{"formula": "TlSbP₂S₆", "sg": "#4", "case": "vacant sulfur site (Va_S), Wyckoff site 2a, (x, y, z) = (0.09, 0.7, 0.23), atomic chemical potentials minimizing the defect formation energy", "xc": "r2SCAN+rVV10 with HSE06 band edges", "energy of formation for net charge +2 with the electron chemical potential at the VBM [eV]": -0.56, "energy of formation for net charge +1 with the electron chemical potential at the VBM [eV]": 0.07, "energy of formation for net charge 0 with the electron chemical potential at the VBM [eV]": 0.73, "energy of formation for net charge -1 with the electron chemical potential at the VBM [eV]": 2.84, "energy of formation for net charge -2 with the electron chemical potential at the VBM [eV]": 5.00}
{"formula": "La2YSi2", "sg": "P4/mbm", "case": "(110) surface, ending in half a plane of Y over La", "xc": "r2SCAN", "work function Φ [eV]": 2.73}
{"formula": "TaNS", "sg": "#166", "xc": "r2SCAN+rVV10", "E_exf per unit area [meV/Å²]": 19.8, "exfoliation energy [meV per atom]": 34, "interlayer binding energy for an energetically more favourable stacking [meV/Å²]": 20.6}
{"formula": "Ba2Ca(BO3)2", "sg": "C2/m", "case": "B vacancy", "xc": "r2SCAN with HSE06 band edges", "remark": "further charges may be stable", "ZPL (e⁻ capture at q = -1) [eV]": 2.99, "Franck–Condon relaxation energy on electron trapping by the -1 charge state [eV]": 3.85, "avg. phonon energy (e⁻ capture at q = -1) [meV]": 51, "classical barrier for nonradiative electron capture in the -1 charge state [eV]": 0.05}
{"formula": "EuIn2P2", "sg": "P63/mmc", "case": "(10-11) surface, ending in half a plane of EuIn2 over In", "xc": "r2SCAN+rVV10", "mean of the two principal surface stresses (tension positive) [N/m]": 0.6}
{"formula": "inverse perovskite InTi₃N", "case": "dilute oxygen replacing nitrogen (O_N)", "xc": "r2SCAN", "remark": "with a chemical potential of -4.05 eV for the replaced atom", "ΔH_sol (elemental solute reference) [eV]": -5.34}
{"formula": "Tb3Mn3Ga2Si", "sg": "P-62m", "case": "(0001) surface, ending in Tb3Si over Mn3Ga2 and, on the other side, ending in Mn3Ga2 over Tb3Si", "xc": "r2SCAN", "average surface energy of the two slab faces [J m⁻²]": 1.53, "mean tensile surface stress τ (in-plane average) [N/m]": 0.7}
{"formula": "Ni₂GeSi(011) slab", "sg": "#26", "case": "top layer Ge, then Ge and 2 Ni", "xc": "r2SCAN", "work function Φ [eV]": 4.92}
{"formula": "WAl₂O₆(001) slab", "sg": "#136", "case": "top layer AlO₂, then WO₂, from the bulk band edges", "xc": "HSE06", "electron affinity χ [eV]": 3.29}
{"formula": "ReMg₃H₇(11-20) slab", "sg": "#194", "case": "top layer a half-occupied layer of H, then Mg₃ReH₃, from the bulk band edges", "xc": "r2SCAN", "electron affinity χ [eV]": 2.09}
{"formula": "Ni₂Ba₂Si", "sg": "#166", "xc": "r2SCAN+rVV10", "magnetic moment at the Ba site [μB]": 0.06, "magnetic moment at the Ni site [μB]": 0.08}
{"formula": "ZnRhSm(210) slab", "sg": "#62", "case": "top layer Rh, then Sm", "xc": "r2SCAN", "mean of the two principal surface stresses (tension positive) [N/m]": 1.0}
{"formula": "La2ScRhO6", "sg": "P21/c", "case": "(10-1) surface, ending in 2 O over O", "xc": "r2SCAN", "surface relaxation Δz of the outer O atoms (relative to the slab center, outward positive) [Å]": -0.27}
{"formula": "ScBa₃B₉O₁₈", "sg": "#176", "xc": "r2SCAN", "formation energy from the elements [eV/atom]": -2.92}
{"formula": "Sr4Fe3RuO12", "sg": "P4/mmm", "case": "(001) surface, ending in Sr2O2 over Fe2O4", "xc": "r2SCAN", "work function Φ [eV]": 2.89}
{"formula": "Al₃NiY₁₀(10-11) slab", "sg": "#194", "case": "top layer Y, then 2 Al", "xc": "r2SCAN", "work function Φ [eV]": 3.16}
{"formula": "hexagonal titanium diboride", "xc": "r2SCAN", "average volume per atom [A^3/atom]": 8.5, "experimental value": "volume 8.59 Å³/atom (diffraction)"}
{"formula": "MgCu2-type terbium dialuminide(111) slab", "case": "top layer Tb, then Al", "xc": "r2SCAN", "work function Φ [eV]": 3.25}
{"formula": "Pb₄ZrTi₃O₁₂ (PZT 25/75)", "sg": "#107", "case": "lead vacancy migration, ion charge: 2, path: the easiest that leads in all three directions", "xc": "r2SCAN on a learned potential's paths", "3D migration barrier [eV]": 4.03}
{"formula": "Fe0.5Ti1.5O3", "sg": "R-3c", "case": "random alloy", "xc": "r2SCAN+U", "alloy formation energy relative to the end members [meV per atom]": -69.2, "regular-solution interaction parameter [eV per shared site]": -0.922, "D_calc [g cm⁻³]": 4.59, "unit-cell volume increase over the Vegard value [%]": 0.3}
{"formula": "LuNbO₄ (lutetium niobate)", "sg": "#13", "case": "lutetium-on-niobium antisite (Lu_Nb)", "xc": "r2SCAN with HSE06 band edges", "ZPL (e⁻ capture at q = -1) [eV]": 3.67, "Franck–Condon relaxation energy on electron trapping by the -1 charge state [eV]": 0.91, "avg. phonon energy (e⁻ capture at q = -1) [meV]": 53, "lower bound to the Huang-Rhys S factor for electron capture at a centre in charge state -1": 17.2, "classical barrier for nonradiative electron capture in the -1 charge state [eV]": 2.10, "emission peak energy for radiative electron capture in charge state -1 [eV]": 2.76}
{"formula": "CrSr₂N₃", "sg": "#2", "case": "oxygen replacing nitrogen (O_N), 2i position, fractional coordinates 0.4, 0.84, 0.91", "xc": "r2SCAN with HSE06 band edges", "trap level E_t − E_v (+1/0) [eV]": 1.05, "trap depth E_c − E_t (+1/0) [eV]": 0.90}
{"formula": "Ba₅Se₄S(105) slab", "sg": "#71", "case": "top layer Ba₅Se₄S, then Ba₅Se₄S", "xc": "r2SCAN+rVV10", "filled surface-state position with respect to the VB maximum [eV]": 0.17, "mean of the two principal surface stresses (tension positive) [N/m]": 0.7}
{"formula": "GaZnLa", "sg": "#194", "case": "neutral vacant gallium site (Va_Ga), Ga-rich regime", "xc": "r2SCAN", "remark": "Another defect let the crystal relax to a form that is 20 meV per atom lower, so the crystal is unstable at 0 K, and these numbers are for the undistorted form", "formation energy before geometry optimization [eV]": 2.32}